Relaxed structures from a DFT study of vanadium (V, which isn't a vacancy) on Hf's site in HfSiO4 (I41/amd)

They can include metastable forms and reference structures, such as a clean host or a free molecule. Learned potentials proposed many of the starting structures, and made any amorphous part.

A periodic cell (Hf15O64Si16V, charge +1), relaxed in r2SCAN:
96
Lattice="6.5812 -6.5812 5.9708 6.5812 6.5812 5.9708 -6.5812 -6.5812 5.9708" pbc="T T T"
O -1.214 -1.646 2.647
O 1.215 -1.646 2.647
Si 0 -1.646 3.731
Hf 3.291 1.643 3.732
O 3.325 -2.865 4.153
O 3.324 -0.428 4.153
O 0 -2.861 4.816
O 0 -0.431 4.816
Hf 0 -4.943 5.219
Si 3.37 -1.647 5.227
O -4.514 -4.93 5.641
O -2.075 -4.937 5.633
O 2.074 -4.937 5.633
O 4.515 -4.93 5.642
O 2.075 1.644 5.633
O 4.514 1.636 5.643
O 2.154 -1.646 6.317
O 4.644 -1.646 6.292
Si -3.291 -4.937 6.717
Si 3.291 -4.937 6.716
Hf 0 -1.647 6.706
V 6.582 -1.641 6.714
Si 3.291 1.644 6.717
Hf 6.581 4.936 6.726
O 0 -6.154 7.12
O 6.582 -6.075 7.116
O 0 -3.714 7.131
O 6.582 -3.587 7.138
O 6.582 0.292 7.139
O 6.582 2.782 7.116
O -3.29 -6.153 7.8
O 3.291 -6.153 7.8
O -3.299 -3.714 7.792
O 3.299 -3.713 7.791
O 3.297 0.419 7.791
O 3.29 2.861 7.8
Hf -3.283 -8.227 8.214
Hf 3.285 -8.227 8.213
Si 0 -4.939 8.203
Si 6.582 -4.858 8.205
Hf 3.288 -1.647 8.219
Si 6.581 1.566 8.205
O 5.397 -1.647 8.547
O 7.764 -1.647 8.545
O -1.21 -8.226 8.646
O 1.212 -8.226 8.645
O -1.215 -1.645 8.615
O 1.215 -1.645 8.616
O -1.212 -4.95 9.292
O 1.213 -4.95 9.293
O 5.363 -4.903 9.28
O 7.801 -4.903 9.28
O 5.363 1.611 9.279
O 7.8 1.611 9.279
Si 0.001 -8.227 9.73
Hf 3.292 -4.938 9.7
Si 0 -1.646 9.702
Si 6.582 -1.646 9.674
Hf 3.292 1.646 9.701
Hf 9.87 1.645 9.703
O 3.258 -9.446 10.124
O 3.258 -7.009 10.124
O 3.304 -2.859 10.112
O 9.858 -2.859 10.112
O 3.304 -0.434 10.112
O 9.858 -0.434 10.112
O 0 -2.861 10.788
O 6.582 -2.858 10.758
O 0.001 -0.431 10.789
O 6.582 -0.435 10.758
O 0 -9.413 10.855
O 0.001 -7.044 10.858
Hf 0 -11.52 11.185
Si 3.213 -8.228 11.199
Hf -0.002 -4.931 11.184
Hf 6.582 -4.931 11.189
Si 3.293 -1.647 11.202
Si 9.87 -1.646 11.201
O 2.066 -4.945 11.612
O 4.506 -4.936 11.603
O 1.939 -8.228 12.264
O 4.428 -8.228 12.288
O 2.068 -1.647 12.274
O 4.51 -1.647 12.284
O 8.654 -1.646 12.283
O 11.095 -1.646 12.273
Si 3.29 -4.938 12.687
Hf 6.582 -1.645 12.687
O 6.582 -6.159 13.101
O 6.581 -3.718 13.091
O 3.283 -6.161 13.761
O 3.291 -3.722 13.771
Hf 3.295 -8.228 14.191
Si 6.582 -4.934 14.173
O 5.369 -4.924 15.262
O 7.794 -4.923 15.262

A periodic cell (Hf15O64Si16V, charge -1, atomic moments summing to 1.9 μB), relaxed in r2SCAN with forces of up to 0.16 eV/Å left:
96
Lattice="6.5812 -6.5812 5.9708 6.5812 6.5812 5.9708 -6.5812 -6.5812 5.9708" pbc="T T T"
O -1.221 -1.647 2.656
O 1.222 -1.648 2.657
Si 0 -1.64 3.728
Hf 3.287 1.642 3.729
O 3.323 -2.862 4.146
O 3.305 -0.429 4.154
O 0 -2.85 4.819
O 0 -0.421 4.801
Hf -0.001 -4.93 5.227
Si 3.343 -1.648 5.239
O -4.496 -4.956 5.627
O 4.496 -4.957 5.626
O -2.069 -4.934 5.645
O 2.071 -4.934 5.643
O 2.073 1.645 5.638
O 4.503 1.657 5.633
O 4.541 -1.656 6.331
O 2.096 -1.65 6.298
Si -3.292 -4.94 6.716
Si 3.293 -4.94 6.716
Hf -0.001 -1.639 6.714
Si 3.292 1.646 6.715
Hf 6.583 4.949 6.705
V 6.582 -1.542 6.866
O 0.002 -6.139 7.12
O 6.581 -6.15 7.149
O 0.001 -3.714 7.141
O 6.582 -3.703 7.082
O 6.581 0.469 7.132
O 6.581 2.884 7.136
O -3.299 -6.157 7.797
O 3.299 -6.156 7.797
O -3.283 -3.729 7.8
O 3.284 -3.73 7.799
O 3.308 0.43 7.791
O 3.285 2.863 7.794
Hf -3.28 -8.226 8.218
Hf 3.28 -8.226 8.22
Si 0 -4.938 8.214
Si 6.582 -4.888 8.184
Hf 3.316 -1.648 8.191
Si 6.582 1.668 8.216
O -1.215 -8.173 8.609
O 1.216 -8.176 8.609
O -1.219 -1.645 8.617
O 1.218 -1.645 8.615
O 5.365 -1.628 8.649
O 7.797 -1.626 8.649
O -1.216 -4.958 9.29
O 1.217 -4.957 9.29
O 5.367 -4.908 9.284
O 7.795 -4.91 9.285
O 5.364 1.666 9.298
O 7.799 1.666 9.3
Si 0 -8.252 9.713
Hf 3.295 -4.939 9.703
Si 0 -1.656 9.7
Si 6.581 -1.636 9.718
Hf 3.28 1.64 9.703
Hf 9.884 1.641 9.699
O 3.26 -9.444 10.116
O 3.278 -7.01 10.124
O 3.291 -2.866 10.114
O 9.87 -2.865 10.114
O 3.303 -0.432 10.113
O 9.86 -0.433 10.114
O -0.003 -9.602 10.547
O 0.001 -7.068 10.822
O 0 -2.883 10.77
O 6.583 -2.853 10.798
O 0 -0.446 10.791
O 6.581 -0.418 10.795
Hf 0.001 -11.485 11.197
Si 3.239 -8.23 11.209
Hf 0.002 -4.988 11.213
Hf 6.58 -4.928 11.184
Si 3.292 -1.648 11.191
Si 9.871 -1.648 11.192
O 2.079 -4.924 11.605
O 4.509 -4.936 11.609
O 2.041 -8.239 12.3
O 4.486 -8.231 12.268
O 2.078 -1.647 12.272
O 4.508 -1.648 12.272
O 8.656 -1.648 12.273
O 11.086 -1.647 12.272
Si 3.29 -4.936 12.687
Hf 6.58 -1.639 12.709
O 6.583 -6.154 13.07
O 6.582 -3.721 13.12
O 3.273 -6.153 13.761
O 3.297 -3.717 13.765
Hf 3.265 -8.229 14.158
Si 6.581 -4.96 14.179
O 5.346 -5.024 15.227
O 7.818 -5.021 15.226

A periodic cell (Hf15O64Si16V, charge -3), relaxed in r2SCAN with forces of up to 0.32 eV/Å left:
96
Lattice="6.5812 -6.5812 5.9708 6.5812 6.5812 5.9708 -6.5812 -6.5812 5.9708" pbc="T T T"
O -1.225 -1.651 2.676
O 1.225 -1.651 2.677
Si 0 -1.651 3.739
Hf 3.304 1.652 3.733
O 3.313 -2.866 4.14
O 3.314 -0.434 4.142
O 0 -2.881 4.796
O 0 -0.417 4.794
Hf -0.001 -4.975 5.211
Si 3.327 -1.651 5.239
O -4.509 -4.911 5.644
O -2.077 -4.945 5.643
O 2.078 -4.944 5.642
O 4.508 -4.912 5.643
O 2.076 1.647 5.638
O 4.508 1.619 5.645
O 2.027 -1.652 6.23
O 4.465 -1.656 6.366
Si -3.296 -4.941 6.718
Si 3.296 -4.941 6.718
Hf -0.001 -1.648 6.705
Si 3.291 1.642 6.717
Hf 6.583 4.93 6.725
O 0 -6.146 7.125
O 0.001 -3.727 7.112
O 6.582 -3.745 7.117
O 6.582 0.441 7.118
O 6.581 -6.183 7.18
O 6.581 2.875 7.176
V 6.581 -1.635 7.384
O -3.305 -6.166 7.786
O 3.304 -6.164 7.786
O -3.271 -3.746 7.81
O 3.272 -3.747 7.81
O 3.261 0.445 7.804
O 3.296 2.864 7.786
Hf -3.276 -8.233 8.211
Hf 3.276 -8.233 8.215
Si 0 -4.93 8.207
Si 6.582 -4.927 8.211
Hf 3.26 -1.65 8.178
Si 6.582 1.621 8.213
O -1.218 -8.226 8.57
O 1.218 -8.225 8.569
O -1.194 -1.65 8.609
O 1.194 -1.651 8.608
O 5.058 -1.616 8.903
O 8.104 -1.619 8.903
O -1.232 -4.903 9.257
O 1.232 -4.903 9.256
O 5.362 -4.932 9.296
O 7.8 -4.931 9.298
O 5.359 1.623 9.295
O 7.804 1.624 9.296
Si 6.581 -1.656 9.609
Si 0 -8.227 9.687
Hf 3.277 -4.929 9.709
Si 0 -1.647 9.717
Hf 3.274 1.628 9.707
Hf 9.889 1.627 9.702
O 3.27 -9.448 10.11
O 3.269 -7.015 10.113
O 3.17 -2.9 10.166
O 9.993 -2.899 10.166
O 3.143 -0.394 10.178
O 10.019 -0.395 10.177
O 0 -9.549 10.569
O 0 -6.908 10.577
O -0.001 -2.871 10.791
O 6.581 -2.857 10.786
O -0.001 -0.428 10.796
O 6.583 -0.444 10.793
Hf 0.002 -11.426 11.206
Si 3.256 -8.233 11.21
Hf 0.002 -5.026 11.208
Hf 6.58 -4.91 11.187
Si 3.249 -1.649 11.189
Si 9.914 -1.65 11.189
O 2.073 -4.962 11.617
O 4.505 -4.934 11.61
O 4.555 -8.234 12.2
O 4.488 -1.643 12.244
O 8.675 -1.644 12.245
O 2.116 -8.237 12.335
O 2.067 -1.663 12.311
O 11.095 -1.663 12.313
Hf 6.58 -1.647 12.641
Si 3.29 -4.939 12.689
O 6.582 -6.15 13.082
O 6.582 -3.727 13.095
O 3.319 -6.138 13.775
O 3.285 -3.717 13.757
Hf 3.322 -8.232 14.145
Si 6.581 -4.944 14.176
O 5.351 -4.973 15.229
O 7.812 -4.973 15.228

A periodic cell (Hf15O64Si16V, charge -3, atomic moments summing to 3.5 μB), relaxed in r2SCAN with forces of up to 0.18 eV/Å left:
96
Lattice="6.5812 -6.5812 5.9708 6.5812 6.5812 5.9708 -6.5812 -6.5812 5.9708" pbc="T T T"
O -1.219 -1.643 2.656
O 1.219 -1.643 2.656
Si 0 -1.644 3.724
Hf 3.295 1.646 3.726
O 3.296 -2.858 4.137
O 3.296 -0.436 4.141
O 0 -2.862 4.796
O 0 -0.431 4.801
Hf 0 -4.935 5.215
Si 3.307 -1.649 5.234
O -4.502 -4.945 5.632
O -2.069 -4.929 5.648
O 2.071 -4.93 5.647
O 4.503 -4.944 5.632
O 2.071 1.643 5.647
O 4.503 1.656 5.632
O 2.047 -1.649 6.278
O 4.472 -1.648 6.335
Si -3.295 -4.933 6.713
Si 3.296 -4.933 6.713
Hf 0 -1.645 6.711
Si 3.295 1.645 6.713
Hf 6.582 4.936 6.703
V 6.587 -1.647 7.015
O 0 -6.141 7.139
O 6.584 -3.771 7.1
O 0 -3.714 7.111
O 6.583 0.477 7.096
O 6.58 -6.19 7.152
O 6.58 2.898 7.155
O -3.294 -6.155 7.781
O 3.295 -6.155 7.782
O -3.295 -3.722 7.793
O 3.295 -3.724 7.794
O 3.294 0.434 7.79
O 3.296 2.866 7.785
Hf -3.282 -8.226 8.219
Hf 3.282 -8.226 8.221
Si 0 -4.918 8.209
Si 6.582 -4.944 8.198
Hf 3.329 -1.646 8.188
Si 6.582 1.647 8.198
O -1.218 -8.224 8.583
O 1.217 -8.223 8.582
O -1.216 -1.644 8.615
O 1.216 -1.643 8.614
O 5.311 -1.643 8.766
O 7.853 -1.643 8.766
O -1.228 -4.878 9.258
O 1.228 -4.879 9.258
O 5.372 -4.94 9.293
O 7.791 -4.941 9.294
O 5.372 1.639 9.292
O 7.791 1.641 9.293
Si 0 -8.225 9.694
Hf 3.286 -4.934 9.701
Si 0.001 -1.644 9.7
Hf 3.283 1.639 9.701
Hf 9.879 1.64 9.697
Si 6.581 -1.645 9.754
O 3.285 -9.44 10.108
O 3.286 -7.017 10.112
O 3.265 -2.868 10.126
O 9.899 -2.868 10.125
O 3.264 -0.429 10.128
O 9.899 -0.429 10.128
O 0 -9.547 10.579
O -0.001 -6.906 10.582
O 0 -2.864 10.779
O 6.581 -2.868 10.827
O 0 -0.431 10.784
O 6.582 -0.427 10.832
Hf 0.002 -11.453 11.198
Si 3.274 -8.23 11.204
Hf 0.002 -5.001 11.198
Hf 6.581 -4.938 11.187
Si 3.282 -1.649 11.19
Si 9.881 -1.649 11.19
O 2.08 -4.924 11.603
O 4.512 -4.939 11.618
O 4.533 -8.231 12.248
O 2.108 -8.229 12.304
O 2.075 -1.65 12.281
O 4.504 -1.648 12.263
O 8.659 -1.649 12.264
O 11.088 -1.65 12.281
Si 3.287 -4.936 12.685
Hf 6.58 -1.648 12.712
O 6.582 -6.157 13.076
O 6.582 -3.731 13.114
O 3.287 -6.149 13.76
O 3.287 -3.715 13.755
Hf 3.253 -8.226 14.156
Si 6.581 -4.959 14.18
O 5.355 -5.001 15.231
O 7.808 -5 15.23

A periodic cell (Hf15O64Si16V, charge -2, atomic moments summing to 2.7 μB), relaxed in r2SCAN with forces of up to 0.22 eV/Å left:
96
Lattice="6.5812 -6.5812 5.9708 6.5812 6.5812 5.9708 -6.5812 -6.5812 5.9708" pbc="T T T"
O -1.223 -1.647 2.658
O 1.224 -1.647 2.658
Si 0 -1.646 3.724
Hf 3.295 1.647 3.725
O 3.296 -2.862 4.136
O 3.298 -0.43 4.137
O 0 -2.866 4.798
O 0 -0.427 4.798
Hf -0.001 -4.935 5.224
Si 3.308 -1.646 5.232
O -4.497 -4.946 5.626
O -2.07 -4.932 5.644
O 2.072 -4.932 5.642
O 4.497 -4.945 5.625
O 2.072 1.64 5.642
O 4.497 1.655 5.625
O 2.048 -1.646 6.274
O 4.473 -1.647 6.332
Si -3.295 -4.935 6.714
Si 3.295 -4.935 6.713
Hf 0 -1.645 6.712
Si 3.295 1.643 6.713
Hf 6.583 4.937 6.704
V 6.585 -1.647 7.014
O 0.001 -6.142 7.143
O 6.583 -3.769 7.104
O 0.001 -3.716 7.113
O 6.583 0.477 7.102
O 6.581 -6.191 7.159
O 6.581 2.899 7.158
O -3.294 -6.156 7.787
O 3.295 -6.156 7.787
O -3.294 -3.728 7.797
O 3.293 -3.729 7.798
O 3.295 0.436 7.797
O 3.295 2.862 7.788
Hf -3.282 -8.227 8.212
Hf 3.282 -8.227 8.214
Si 0 -4.919 8.212
Si 6.582 -4.942 8.201
Hf 3.33 -1.647 8.178
Si 6.582 1.649 8.2
O -1.221 -8.228 8.585
O 1.221 -8.227 8.585
O -1.219 -1.646 8.615
O 1.219 -1.646 8.615
O 5.308 -1.644 8.764
O 7.855 -1.644 8.765
O -1.233 -4.879 9.261
O 1.234 -4.88 9.26
O 5.366 -4.935 9.295
O 7.796 -4.937 9.297
O 5.367 1.642 9.295
O 7.796 1.643 9.297
Si 0 -8.227 9.696
Hf 3.286 -4.934 9.699
Si 0.001 -1.646 9.701
Hf 3.284 1.641 9.702
Hf 9.879 1.642 9.696
Si 6.581 -1.646 9.752
O 3.286 -9.444 10.107
O 3.285 -7.011 10.108
O 3.268 -2.871 10.124
O 9.896 -2.87 10.124
O 3.267 -0.421 10.125
O 9.897 -0.421 10.125
O 0 -9.549 10.581
O 0 -6.904 10.581
O 0 -2.865 10.781
O 6.581 -2.87 10.827
O 0 -0.427 10.781
O 6.582 -0.424 10.828
Hf 0.002 -11.451 11.21
Si 3.274 -8.228 11.202
Hf 0.002 -5.003 11.209
Hf 6.58 -4.939 11.193
Si 3.284 -1.646 11.187
Si 9.88 -1.646 11.187
O 2.085 -4.926 11.596
O 4.51 -4.942 11.614
O 4.534 -8.228 12.244
O 2.107 -8.229 12.3
O 2.078 -1.647 12.277
O 4.504 -1.646 12.261
O 8.66 -1.647 12.262
O 11.085 -1.648 12.278
Si 3.287 -4.939 12.685
Hf 6.58 -1.647 12.713
O 6.582 -6.156 13.083
O 6.582 -3.731 13.113
O 3.286 -6.147 13.768
O 3.287 -3.718 13.758
Hf 3.252 -8.228 14.145
Si 6.581 -4.954 14.183
O 5.348 -4.994 15.232
O 7.815 -4.993 15.231

A periodic cell (Hf15O64Si16V, atomic moments summing to 0.9 μB), relaxed in r2SCAN with forces of up to 0.11 eV/Å left:
96
Lattice="6.5812 -6.5812 5.9708 6.5812 6.5812 5.9708 -6.5812 -6.5812 5.9708" pbc="T T T"
O -1.215 -1.646 2.648
O 1.216 -1.646 2.648
Si 0 -1.646 3.731
Hf 3.292 1.645 3.732
O 3.304 -2.863 4.147
O 3.303 -0.429 4.147
O 0 -2.862 4.814
O 0 -0.431 4.814
Hf 0 -4.939 5.216
Si 3.342 -1.646 5.231
O -4.503 -4.944 5.636
O -2.069 -4.939 5.636
O 2.069 -4.938 5.637
O 4.504 -4.944 5.637
O 2.069 1.646 5.637
O 4.503 1.651 5.637
O 2.11 -1.646 6.306
O 4.567 -1.646 6.307
Si -3.287 -4.94 6.716
Si 3.288 -4.94 6.717
Hf 0 -1.647 6.717
V 6.581 -1.645 6.716
Si 3.288 1.648 6.717
Hf 6.581 4.934 6.716
O 0 -6.157 7.124
O 6.582 -6.118 7.126
O 0 -3.72 7.135
O 6.582 -3.661 7.126
O 6.582 0.368 7.126
O 6.582 2.825 7.127
O -3.289 -6.158 7.796
O 3.289 -6.158 7.796
O -3.284 -3.725 7.797
O 3.284 -3.724 7.797
O 3.283 0.432 7.796
O 3.288 2.866 7.796
Hf -3.288 -8.228 8.217
Hf 3.289 -8.228 8.216
Si 0.001 -4.943 8.211
Si 6.582 -4.886 8.201
Hf 3.306 -1.646 8.192
Si 6.581 1.593 8.202
O -1.211 -8.227 8.646
O 1.212 -8.227 8.646
O -1.219 -1.646 8.619
O 1.219 -1.646 8.619
O 5.391 -1.646 8.554
O 7.772 -1.646 8.553
O -1.214 -4.959 9.294
O 1.215 -4.958 9.295
O 5.365 -4.924 9.285
O 7.799 -4.924 9.285
O 5.365 1.632 9.286
O 7.799 1.632 9.285
Si 0 -8.228 9.737
Hf 3.29 -4.937 9.701
Si 0 -1.646 9.702
Si 6.581 -1.646 9.666
Hf 3.292 1.645 9.701
Hf 9.872 1.644 9.703
O 3.278 -9.444 10.118
O 3.279 -7.01 10.118
O 3.312 -2.861 10.109
O 9.85 -2.861 10.109
O 3.312 -0.431 10.109
O 9.851 -0.431 10.109
O 0 -9.418 10.849
O 0 -2.865 10.784
O 6.581 -2.858 10.757
O 0.001 -0.427 10.785
O 6.582 -0.435 10.757
O 0 -7.038 10.851
Hf -0.001 -11.503 11.21
Si 3.24 -8.228 11.202
Hf -0.001 -4.952 11.21
Hf 6.582 -4.935 11.187
Si 3.297 -1.646 11.193
Si 9.866 -1.646 11.193
O 2.078 -4.93 11.607
O 4.512 -4.935 11.607
O 2.015 -8.228 12.278
O 4.472 -8.228 12.277
O 2.075 -1.646 12.269
O 4.512 -1.646 12.28
O 8.651 -1.646 12.279
O 11.089 -1.646 12.268
Si 3.294 -4.934 12.687
Hf 6.582 -1.645 12.687
O 6.581 -6.153 13.106
O 6.582 -3.716 13.095
O 3.298 -6.149 13.767
O 3.293 -3.716 13.767
Hf 3.276 -8.228 14.165
Si 6.582 -4.931 14.181
O 5.367 -4.916 15.265
O 7.796 -4.916 15.266

A periodic cell (Hf15O64Si16V, charge -2, atomic moments summing to 2.7 μB), relaxed in r2SCAN with forces of up to 0.24 eV/Å left:
96
Lattice="6.5812 -6.5812 5.9708 6.5812 6.5812 5.9708 -6.5812 -6.5812 5.9708" pbc="T T T"
O -1.215 -1.653 2.653
O 1.232 -1.656 2.663
Si 0.006 -1.654 3.725
Hf 3.301 1.636 3.725
O 3.314 -2.868 4.14
O 3.316 -0.44 4.14
O 0 -2.876 4.794
O 0.004 -0.433 4.795
Hf 0.007 -4.947 5.215
Si 3.32 -1.654 5.242
O 4.503 -4.958 5.624
O -4.489 -4.945 5.625
O -2.063 -4.945 5.639
O 2.078 -4.937 5.64
O 2.08 1.632 5.638
O 4.503 1.647 5.625
O 2.046 -1.654 6.265
O 4.47 -1.653 6.361
Si -3.286 -4.942 6.712
Si 3.3 -4.944 6.712
Hf 0.013 -1.654 6.716
Si 3.299 1.636 6.713
Hf 6.59 4.929 6.708
V 6.712 -1.664 6.845
O 0.005 -6.153 7.139
O 6.611 -3.782 7.086
O 0.007 -3.728 7.113
O 6.615 0.468 7.081
O 6.585 -6.198 7.155
O 6.58 2.889 7.155
O -3.286 -6.163 7.787
O 3.3 -6.165 7.785
O -3.282 -3.733 7.795
O 3.291 -3.741 7.8
O 3.286 0.432 7.8
O 3.304 2.857 7.785
Hf -3.278 -8.235 8.209
Hf 3.292 -8.235 8.21
Si 0.005 -4.93 8.21
Si 6.594 -4.945 8.194
Hf 3.336 -1.655 8.185
Si 6.593 1.631 8.19
O -1.215 -8.241 8.573
O 1.229 -8.241 8.588
O -1.224 -1.654 8.624
O 1.215 -1.655 8.608
O 7.816 -1.655 8.712
O 5.245 -1.654 8.841
O -1.228 -4.89 9.261
O 1.235 -4.904 9.263
O 5.375 -4.931 9.288
O 7.806 -4.946 9.291
O 5.375 1.615 9.284
O 7.806 1.639 9.289
Si 0 -8.233 9.683
Hf 3.292 -4.935 9.698
Si 0.002 -1.653 9.699
Si 6.567 -1.654 9.731
Hf 3.292 1.628 9.699
Hf 9.883 1.639 9.698
O 3.304 -9.452 10.107
O 3.301 -7.019 10.106
O 3.233 -2.887 10.136
O 9.883 -2.876 10.12
O 3.231 -0.42 10.135
O 9.88 -0.431 10.119
O -0.012 -9.523 10.623
O -0.009 -6.925 10.594
O 0.007 -2.871 10.781
O 6.611 -2.875 10.821
O 0.008 -0.434 10.779
O 6.613 -0.432 10.82
Hf 0.009 -11.464 11.208
Si 3.311 -8.235 11.197
Hf 0.011 -5.002 11.207
Hf 6.589 -4.942 11.188
Si 3.278 -1.653 11.185
Si 9.88 -1.653 11.186
O 2.093 -4.942 11.595
O 4.519 -4.946 11.611
O 4.557 -8.233 12.246
O 4.51 -1.653 12.246
O 2.15 -8.236 12.304
O 2.082 -1.655 12.29
O 8.67 -1.654 12.271
O 11.093 -1.653 12.268
Si 3.296 -4.947 12.682
Hf 6.588 -1.655 12.694
O 6.591 -6.162 13.085
O 6.586 -3.736 13.106
O 3.299 -6.155 13.767
O 3.296 -3.726 13.757
Hf 3.253 -8.236 14.156
Si 6.587 -4.956 14.179
O 5.357 -4.989 15.233
O 7.814 -4.973 15.238

A periodic cell (Hf15O64Si16V, charge -1, atomic moments summing to 1.9 μB), relaxed in r2SCAN with forces of up to 0.16 eV/Å left:
96
Lattice="6.5812 -6.5812 5.9708 6.5812 6.5812 5.9708 -6.5812 -6.5812 5.9708" pbc="T T T"
O -1.223 -1.65 2.667
O 1.223 -1.649 2.668
Si 0 -1.65 3.735
Hf 3.293 1.642 3.737
O 3.321 -2.864 4.162
O 3.323 -0.433 4.162
O 0 -2.864 4.817
O 0 -0.437 4.82
Hf 0 -4.939 5.227
Si 3.352 -1.648 5.252
O -4.499 -4.956 5.638
O 4.499 -4.957 5.637
O -2.071 -4.938 5.65
O 2.071 -4.937 5.649
O 2.071 1.641 5.65
O 4.498 1.661 5.636
O 2.102 -1.649 6.308
O 4.551 -1.648 6.347
Si -3.293 -4.942 6.724
Si 3.293 -4.942 6.724
Hf 0 -1.648 6.718
Si 3.293 1.645 6.724
Hf 6.583 4.931 6.713
V 6.582 -1.669 6.914
O 0 -6.147 7.142
O 0.001 -3.717 7.126
O 6.58 -3.741 7.118
O 6.582 0.432 7.11
O 6.581 -6.171 7.151
O 6.581 2.868 7.153
O -3.291 -6.159 7.804
O 3.291 -6.159 7.804
O -3.297 -3.727 7.802
O 3.298 -3.728 7.803
O 3.296 0.431 7.803
O 3.293 2.86 7.806
Hf -3.28 -8.23 8.225
Hf 3.279 -8.23 8.227
Si 0 -4.926 8.217
Si 6.582 -4.934 8.209
Hf 3.312 -1.648 8.2
Si 6.582 1.623 8.204
O -1.215 -8.234 8.609
O 1.215 -8.233 8.608
O -1.218 -1.649 8.622
O 1.218 -1.649 8.621
O 7.792 -1.655 8.658
O 5.371 -1.647 8.657
O -1.228 -4.901 9.277
O 1.229 -4.902 9.276
O 5.366 -4.941 9.301
O 7.797 -4.939 9.302
O 5.366 1.633 9.298
O 7.796 1.635 9.299
Si 0 -8.226 9.716
Hf 3.287 -4.939 9.712
Si 6.581 -1.651 9.734
Si 0 -1.648 9.708
Hf 3.286 1.642 9.712
Hf 9.876 1.643 9.708
O 3.26 -9.445 10.133
O 3.26 -7.014 10.132
O 3.3 -2.864 10.118
O 9.865 -2.864 10.118
O 3.297 -0.433 10.119
O 9.864 -0.433 10.119
O 0.001 -9.492 10.699
O -0.001 -6.942 10.667
O -0.001 -2.866 10.788
O 6.579 -2.869 10.806
O 0 -0.43 10.787
O 6.584 -0.433 10.806
Hf 0.001 -11.472 11.213
Si 3.229 -8.229 11.222
Hf 0.002 -4.988 11.21
Hf 6.58 -4.941 11.2
Si 3.292 -1.649 11.198
Si 9.872 -1.649 11.199
O 2.084 -4.92 11.608
O 4.511 -4.942 11.622
O 2.03 -8.227 12.317
O 4.48 -8.23 12.277
O 2.078 -1.65 12.279
O 8.656 -1.65 12.278
O 4.507 -1.647 12.277
O 11.085 -1.649 12.28
Si 3.289 -4.937 12.695
Hf 6.581 -1.651 12.717
O 6.582 -6.161 13.1
O 6.582 -3.732 13.112
O 3.284 -6.151 13.774
O 3.288 -3.72 13.776
Hf 3.27 -8.23 14.167
Si 6.581 -4.95 14.189
O 5.356 -4.967 15.253
O 7.807 -4.967 15.252

A periodic cell (Hf15O64Si16V, charge -2, atomic moments summing to 2.7 μB), relaxed in r2SCAN with forces of up to 0.23 eV/Å left:
96
Lattice="6.5812 -6.5812 5.9708 6.5812 6.5812 5.9708 -6.5812 -6.5812 5.9708" pbc="T T T"
O -1.222 -1.647 2.663
O 1.223 -1.646 2.663
Si 0 -1.646 3.731
Hf 3.293 1.648 3.728
O 3.304 -2.861 4.145
O 3.303 -0.432 4.145
O 0 -2.869 4.799
O 0 -0.424 4.799
Hf 0 -4.943 5.219
Si 3.301 -1.646 5.243
O -4.495 -4.945 5.63
O -2.07 -4.933 5.643
O 2.071 -4.933 5.642
O 4.496 -4.945 5.629
O 2.071 1.641 5.641
O 4.496 1.652 5.629
O 2.04 -1.647 6.276
O 4.457 -1.645 6.361
Si -3.292 -4.936 6.717
Si 3.292 -4.936 6.716
Hf 0 -1.645 6.722
V 6.585 -1.638 6.716
Si 3.292 1.643 6.716
Hf 6.583 4.937 6.71
O 0 -6.146 7.141
O 6.582 -3.769 7.071
O 0.001 -3.72 7.119
O 6.581 0.481 7.073
O 6.581 -6.187 7.157
O 6.581 2.897 7.158
O -3.294 -6.158 7.79
O 3.294 -6.157 7.79
O -3.282 -3.731 7.803
O 3.283 -3.732 7.804
O 3.284 0.439 7.803
O 3.295 2.864 7.791
Hf -3.285 -8.228 8.213
Hf 3.285 -8.227 8.215
Si 0 -4.925 8.213
Si 6.582 -4.925 8.189
Hf 3.342 -1.647 8.197
Si 6.582 1.637 8.191
O -1.221 -8.227 8.578
O 1.221 -8.227 8.577
O -1.219 -1.647 8.621
O 1.219 -1.647 8.62
O 5.293 -1.647 8.787
O 7.868 -1.647 8.785
O -1.228 -4.901 9.27
O 1.229 -4.901 9.27
O 5.367 -4.924 9.287
O 7.796 -4.924 9.288
O 5.366 1.633 9.288
O 7.796 1.633 9.289
Si 0 -8.229 9.673
Hf 3.288 -4.932 9.704
Si 0 -1.647 9.702
Si 6.581 -1.647 9.73
Hf 3.285 1.64 9.704
Hf 9.877 1.64 9.7
O 3.28 -9.442 10.115
O 3.28 -7.012 10.115
O 3.253 -2.875 10.134
O 9.909 -2.875 10.134
O 3.254 -0.417 10.134
O 9.909 -0.418 10.134
O 0 -9.518 10.614
O 0 -6.943 10.621
O -0.001 -2.866 10.783
O 6.581 -2.867 10.826
O 0 -0.428 10.783
O 6.582 -0.426 10.826
Hf 0.002 -11.467 11.208
Si 3.282 -8.227 11.213
Hf 0.002 -4.989 11.208
Hf 6.58 -4.931 11.189
Si 3.278 -1.646 11.191
Si 9.885 -1.646 11.191
O 2.085 -4.929 11.601
O 4.511 -4.941 11.613
O 4.543 -8.228 12.245
O 2.126 -8.227 12.33
O 2.074 -1.646 12.285
O 4.5 -1.646 12.262
O 8.664 -1.646 12.263
O 11.089 -1.646 12.285
Si 3.29 -4.939 12.688
Hf 6.581 -1.647 12.687
O 6.582 -6.154 13.089
O 6.582 -3.728 13.112
O 3.298 -6.143 13.774
O 3.287 -3.716 13.761
Hf 3.238 -8.227 14.164
Si 6.581 -4.95 14.183
O 5.353 -4.975 15.24
O 7.81 -4.975 15.24
